{"compound": "ordered Hf0.25Zr0.75O2", "space_group": "#21", "method": "M05-2X", "calculated widest gap near the Fermi level [eV]": 9.091, "calculated gap between filled and empty levels [eV]": 9.091}
{"compound": "Pd2GeO6", "system": "neutral O vacancy (next to 1 Ge and 2 Pd) in a sheet, 27-atom cell", "method": "DFT-HSE06", "calculated widest gap near the Fermi level [eV]": 1.696, "calculated gap between filled and empty levels [eV]": 1.696}
{"compound": "MgGeAs2", "space_group": "I-42d", "method": "DFT-r2SCAN", "calculated widest gap near the Fermi level [eV]": 1.196, "calculated gap between filled and empty levels [eV]": 1.196}
{"compound": "rock-salt YN", "space_group": "#225", "system": "fluorine-on-nitrogen substitution, 12.5% F-doped", "method": "r²SCAN+SOC", "calculated widest gap near the Fermi level [eV]": 0.467, "calculated gap between filled and empty levels [eV]": 0.000, "measured": "undoped YN (Fm-3m): band gap 1.5 eV"}
{"compound": "ordered Cd0.6Hg0.4Te", "space_group": "#8", "system": "neutral tellurium monovacancy (next to 3 Cd and 1 Hg), 30 atoms per supercell", "method": "HSE12", "calculated widest gap near the Fermi level [eV]": 1.365, "calculated gap between filled and empty levels [eV]": 1.365}
{"compound": "Nb2SrBa3O9", "space_group": "#164", "system": "silicon-on-oxygen substitution (6-fold site), 1-in-18 replacement", "method": "DFT-HSE06", "remark": "doubtful", "calculated widest gap near the Fermi level [eV]": 1.101, "net spin moment of the cell [μB]": 0.500, "largest spin moment on one atom [μB]": 0.164}
{"compound": "AlCa3Na3P4", "space_group": "#186", "system": "silicon-on-phosphorus substitution (4-fold site), 1-in-16 replacement", "method": "DFT (LDA)", "remark": "doubtful: the moment doesn't fit the electron count, so bands are partly filled on this k-mesh", "calculated widest gap near the Fermi level [eV]": 0.810, "calculated gap between filled and empty levels [eV]": 0.000}
{"compound": "ordered Hf0.5Zr0.5SnSe4", "space_group": "#156", "method": "r²SCAN+D3(BJ)", "calculated widest gap near the Fermi level [eV]": 0.714, "calculated gap between filled and empty levels [eV]": 0.714}
{"compound": "LaAcCs2S4", "space_group": "#10", "system": "neutral lanthanum-on-actinium antisite, 32 atoms per supercell", "method": "DFT-HSE06", "calculated widest gap near the Fermi level [eV]": 3.461, "calculated gap between filled and empty levels [eV]": 3.461}
{"compound": "orthorhombic antiperovskite Sr3SiO", "system": "arsenic-on-silicon substitution, 1-in-8 replacement", "method": "CAM-B3LYP", "calculated widest gap near the Fermi level [eV]": 1.284, "largest spin moment on one atom [μB]": 0.024, "measured": "Sr3SiO (Pnma): optical gap 0.84 eV (from a Tauc plot for a direct gap, at room temperature, by diffuse reflectance, on a pressed powder)"}
{"compound": "SrRbSb", "space_group": "#129", "system": "silicon-on-antimony substitution, 1-in-8 replacement", "method": "DD-r²SCANH", "calculated widest gap near the Fermi level [eV]": 1.237, "calculated gap between filled and empty levels [eV]": 1.237, "net spin moment of the cell [μB]": 1, "largest spin moment on one atom [μB]": 0.182}
{"compound": "Sn2BaO3", "space_group": "#15", "system": "arsenic-on-oxygen substitution (site 2 of 2), 1-in-18 replacement", "method": "DFT-r2SCAN", "calculated widest gap near the Fermi level [eV]": 0.726, "calculated gap between filled and empty levels [eV]": 0.099}
{"compound": "α-PbO", "system": "chromium-on-lead substitution, 1-in-16 replacement", "method": "rVV10", "remark": "doubtful: the cell isn't fully relaxed", "calculated widest gap near the Fermi level [eV]": 0.584, "calculated gap between filled and empty levels [eV]": 0.194, "measured": "undoped PbO (litharge (α, tetragonal), P4/nmm): band gap 1.9 eV"}
{"compound": "Cd2MgSeTe2", "space_group": "#44", "method": "DFT-HSE06", "calculated widest gap near the Fermi level [eV]": 1.810, "calculated gap between filled and empty levels [eV]": 1.810}
{"compound": "Cd3SeTe2", "space_group": "#21", "system": "arsenic-on-tellurium substitution (site 2 of 3), 25% As-doped", "method": "r²SCAN+rVV10", "calculated widest gap near the Fermi level [eV]": 0.782, "calculated gap between filled and empty levels [eV]": 0.000}
{"compound": "Zn5CdMgO7", "space_group": "#160", "system": "neutral oxygen monovacancy (site 2 of 7), 42 atoms per supercell", "method": "DFT-HSE06", "calculated widest gap near the Fermi level [eV]": 1.321, "calculated gap between filled and empty levels [eV]": 1.321}